Computed values

Task: estimate the r2SCAN result for Ag substituting for Ir in BaIrNiSi2 (space group I-4m2) (1 in 5).
Answer: density of states within about 0.4 eV of the Fermi level 0.513 states/eV per atom

Q: What does PBEsol give for the point defect Mg_Mo in tetragonal MoTaN (space group P4/nmm) (1 in 8)?
A: The density of states within about 0.4 eV of the Fermi level is 0.344 states/eV per atom.

Task: estimate the HSE06 result for Y2Rh3GaGe4 (space group P-4m2).
Answer: density of states within about 0.4 eV of the Fermi level 0.368 states/eV per atom

Task: estimate the r2SCAN+rVV10 result for the point defect Se_Br (next to 3 Mn) in rhombohedral FeMnBr4 (space group R-3m) (1 in 16) (remark: doubtful: the cells may be in different spin or electronic states, so their differences needn't come from the stated change).
Answer: density of states within about 0.4 eV of the Fermi level 0.390 states/eV per atom

Task: estimate the PBEsol result for the neutral point defect V_Zr (next to 5 Ge, 5 Ti and 5 Zr) in orthorhombic Ti5Zr5Ge6 (space group Amm2) (32-atom cell).
Answer: density of states within about 0.4 eV of the Fermi level 0.670 states/eV per atom

Task: estimate the PBEsol result for Ba2YFe3O8 (space group P4/mmm) (remark: not the ground state).
Answer: density of states within about 0.4 eV of the Fermi level 0.398 states/eV per atom, spin polarisation near the Fermi level -54.13 % and largest spin moment on one atom 3.110 μB
Experiment gives it an ordered moment of 3.49 μB (for Fe, 295 K, neutron powder diffraction).

Q: What does r2SCAN give for the point defect Li_Pd in tetragonal PdPt5 (space group P4/mmm) (1 in 4)?
A: The density of states within about 0.4 eV of the Fermi level is 1.365 states/eV per atom.

Q: What does TPSS give for orthorhombic WAs (space group Pnma)?
A: The density of states within about 0.4 eV of the Fermi level is 0.521 states/eV per atom.

Q: What does PBEsol give for CaMgAg4Au (space group I-4m2)?
A: The density of states within about 0.4 eV of the Fermi level is 0.386 states/eV per atom and the energy of mixing from CaMgAg5 and CaMgAu5 in the I-4m2 structure is 0.780 meV/atom.

Q: What does PBEsol+D3(BJ)-ATM give for Si8C7Ge (space group Pmm2)?
A: The density of states within about 0.4 eV of the Fermi level is 0.075 states/eV per atom.

Task: estimate the r2SCAN+D3(BJ) result for the neutral point defect O_i in hexagonal Ir6MoV (space group P-6m2) (24-atom cell).
Answer: density of states within about 0.4 eV of the Fermi level 0.499 states/eV per atom

Q: What does r2SCAN give for cubic Al5S8 (space group F-43m)?
A: The density of states within about 0.4 eV of the Fermi level is 0.401 states/eV per atom.

Q: What does PBEsol give for hexagonal Ir3Zr5 (space group P63/mcm)?
A: The density of states within about 0.4 eV of the Fermi level is 0.842 states/eV per atom.

Task: estimate the r2SCAN result for the point defect Ti_Ni in L12 FeNi3 (space group Pm-3m) (1 in 24) (remark: doubtful).
Answer: density of states within about 0.4 eV of the Fermi level 0.649 states/eV per atom, spin polarisation near the Fermi level -57.95 %, net spin moment of the cell 39.74 μB and largest spin moment on one atom 3.199 μB

Q: What does PBEsol give for the point defect Si_Al (14-fold site) in tetragonal Al2Ni4TiSc (space group P4/mmm) (1 in 8)?
A: The density of states within about 0.4 eV of the Fermi level is 0.667 states/eV per atom.

Task: estimate the LAK result for monoclinic W5Nb2Al (space group Pm).
Answer: density of states within about 0.4 eV of the Fermi level 0.570 states/eV per atom

Task: estimate the HSE06 result for W3Co2Rh (space group P-1).
Answer: density of states within about 0.4 eV of the Fermi level 0.622 states/eV per atom

Q: What does PBEsol give for the point defect Zn_Al (5-fold site) in orthorhombic Al3InPd4La2 (space group C222) (1 in 9)?
A: The density of states within about 0.4 eV of the Fermi level is 0.664 states/eV per atom.

Task: estimate the PBEsol result for tetragonal Ag2Au9Pd (space group P4/mmm).
Answer: density of states within about 0.4 eV of the Fermi level 0.292 states/eV per atom

Q: What does r2SCAN+SOC give for the point defect Na_Ag (site 1 of 2) in tetragonal BiAg3Se4 (space group I-42m) (1 in 12)?
A: The density of states within about 0.4 eV of the Fermi level is 0.510 states/eV per atom.

Q: What does SOGGA give for NaCl-type indium monotelluride?
A: The density of states within about 0.4 eV of the Fermi level is 0.417 states/eV per atom.

Task: estimate the PBEsol result for the point defect Sn_Ta in L12 Rh3Ta (1 in 8).
Answer: density of states within about 0.4 eV of the Fermi level 0.650 states/eV per atom

Q: What does r2SCAN+SOC give for the point defect Lu_La in hexagonal CuNiLa2Ge2 (space group P-6m2) (1 in 8)?
A: The density of states within about 0.4 eV of the Fermi level is 0.625 states/eV per atom.

Task: estimate the MS-B86bl result for the point defect La_Sr in monoclinic Pt3SrP (space group C2/m) (1 in 6) (remark: doubtful: the cells may differ in a second way, such as a distortion that only some of them made, so their differences needn't come from the stated change).
Answer: density of states within about 0.4 eV of the Fermi level 0.395 states/eV per atom

Task: estimate the LDA result for the neutral point defect Co_Ga in tetragonal GaCoV2 (space group P4/mmm) (32-atom cell).
Answer: density of states within about 0.4 eV of the Fermi level 1.106 states/eV per atom

Q: What does optPBE-vdW give for the point defect Ru_Fe in tetragonal InPd6Fe (space group P4/mmm) (1 in 4)?
A: The density of states within about 0.4 eV of the Fermi level is 0.863 states/eV per atom, the spin polarisation near the Fermi level is -20.61 %, the net spin moment of the cell is 15.17 μB and the largest spin moment on one atom is 3.253 μB.

Q: What does BEEF-vdW give for monoclinic Al3Sc2Si2 (space group C2/m)?
A: The density of states within about 0.4 eV of the Fermi level is 0.314 states/eV per atom.

Task: estimate the LDA result for hexagonal Al3NiIr2Ti3 (space group P-62m) (remark: doubtful: the average over energy may be far from the value at the Fermi level itself, and can even change the other way).
Answer: density of states within about 0.4 eV of the Fermi level 0.497 states/eV per atom

Task: estimate the PBEsol result for orthorhombic NiCoFe2Ge8 (space group Immm).
Answer: density of states within about 0.4 eV of the Fermi level 0.396 states/eV per atom, spin polarisation near the Fermi level 20.29 %, shear modulus (Hill average) 54.97 GPa, Young's modulus (Hill average) 143.2 GPa, highest zone-centre vibration of the computed cell 345.6 cm⁻¹ and largest spin moment on one atom 0.627 μB

Task: estimate the PBEsol result for the neutral point defect V_Zn in tetragonal GaZn2 (space group I4/mmm) (27-atom cell) (remark: doubtful).
Answer: density of states within about 0.4 eV of the Fermi level 0.259 states/eV per atom

Task: estimate the PBEsol result for Mg2CoAl3 (space group P63/mmc).
Answer: density of states within about 0.4 eV of the Fermi level 0.509 states/eV per atom

Task: estimate the r2SCAN result for VMo7 (space group R-3m).
Answer: density of states within about 0.4 eV of the Fermi level 0.525 states/eV per atom